First-principles data

| Crystal | Space group | System | Functional | Remark | Result | experiment |
|---|---|---|---|---|---|---|
| Mg3SeTe2 | Imm2 | - | DFT (PBEsol) | without LO-TO splitting | top zone-centre optical mode 281 cm-1 | - |
| BiSbSe2Te | #160 | - | DFT-LDA | - | V/N 28.2 A^3/atom | - |
| α-cristobalite silicon(IV) oxide | - | - | BKS (force field) | - | V/N 13.2 A^3/atom | volume = 14.11 Å³/atom (10 K, diffraction) |
| wurtzite beryllium selenide | - | - | r2SCAN meta-GGA | - | compression modulus 80 GPa | BeSe (zincblende, F-43m): bulk modulus = 92 GPa |
| zirconium(III) nitride | #194 | - | PW91 | - | density of states within about 0.2 eV of the Fermi energy 0.275 states/eV per atom | - |
| CuNbO3 | #9 | - | MACE-MPA-0+D3(BJ) (machine-learned potential) | - | Debye temperature derived from elastic moduli 386.1 K | - |
| NaSb | #14 | uniaxial strain ∥ [100]: -3% | DFT (PBE) | - | average electron effective mass 0.25 m_e | - |
| wurtzite InN | P63mc | -2.25% biaxial strain in the (0001) plane | DFT (PBEsol) | - | a 3.452 Å; lattice parameter c 5.804 Å; volumetric mass density 7.145 g/cm³; average nearest-neighbor distance ⟨dNN⟩ 2.131 Å; d_min(N–first shell) 2.131 Å; maximum first-shell N–neighbour separation r_max 2.147 Å | unstrained InN (P63mc): density = 6.88 g/cm³; unstrained InN (wurtzite, P63mc): a = 3.538, c = 5.704 Å (295 K, synchrotron powder XRD) |
| NaFe5Ta4O18 | Cm | - | r2SCAN meta-GGA | - | magnetization M 0.18 Bohr magnetons per atom | - |
| RbF | Fm-3m | +1% uniaxial strain along [110] | rSCAN | - | calculated Eg (direct) 6.816 eV | unstrained RbF (Fm-3m): band gap = 10.3 eV |
| Na3V6N11 | #100 | pressurized to 4 GPa | r2SCAN meta-GGA | - | V/N 13.1 A^3/atom | - |
| LiBiTi2O6 | #25 | ε = +2.4% along [100], all other strain components zero | DFT (PBE) | - | E_strained − E_unstrained 3.291 meV atom⁻¹; σ_uniaxial (tensile > 0) 3.513 GPa | - |
| manganese gallium nitride | #221 | AFM, alternating (111) planes | DFT (PBEsol) | - | magnetization M 0.00 Bohr magnetons per atom | - |
| tetragonal zirconium(IV) oxide | - | uniaxial strain ∥ [001]: +0.5% | LAK | - | average electron effective mass 0.87 m_e | - |
| Ti4InAlC2 | P-6m2 | - | DFT (PBE) | - | volumetric mass density 5.077 g/cm³; average nearest-neighbor distance ⟨dNN⟩ 2.329 Å; a 3.107 Å; lattice parameter c 13.98 Å; average C-site bond length (6 nearest neighbors) 2.118 Å | - |
| LaSc | #123 | - | DFT (PBEsol) | - | V/N 28.7 A^3/atom | - |